According to r2SCAN+rVV10, monoclinic CdScPrH7 (C2/m) (spin-unpolarized) has a formation energy from the elements of -0.41 eV per atom.

At the r2SCAN+rVV10 level, rhombohedral Bi2PbAg2Ba4Po2Te4 (R-3m) shows a mean atomic volume of 38.6 Å³ per atom.

At the DFT (r2SCAN) level, monoclinic Tm2Sr3Si5 (P2_1/m) shows a mean atomic volume of 24.4 Å³ per atom.

According to r2SCAN+U+rVV10, MgO (spin-unpolarized) has a mean atomic volume of 9.2 Å³ per atom. Experimentally, MgO (Fm-3m) has a volume of 9.34 Å³/atom (296 K, diffraction).